DFT results

ZnTa$_{2}$O$_{6}$ (zinc tantalate) (C2/m) by MS2 → cell volume per atom 12.2 A^3/atom [lab value: ZnTa2O6 (Pbcn): volume = 11.32 Å³/atom (diffraction)]
LuYO$_{3}$ (P3m1), biaxially strained by +3% in the (0001) plane, cell otherwise fixed by DFT (PBEsol) → harmonic mean of the directional hole effective masses 0.877 mₑ